First-principles data

* TaNbO₅ [P2₁/m]: SevenNet-l3i5 (machine-learned potential) volume per atom 14.4 Å³ per atom
* WS2 [Pnma]: rVV10 volume per atom 19.1 Å³ per atom; vs experimental value: WS2 (R3m): volume = 17.74 Å³/atom (diffraction)
* AlB₃N₄ [Imm2], at 1.5 GPa: PET-OMAD-S+D3(BJ) (machine-learned potential) volume per atom 9.3 Å³ per atom
* B₂NAs [P4̄m2], -1% uniaxial strain along [001]: PBE volume per atom 9.6 Å³ per atom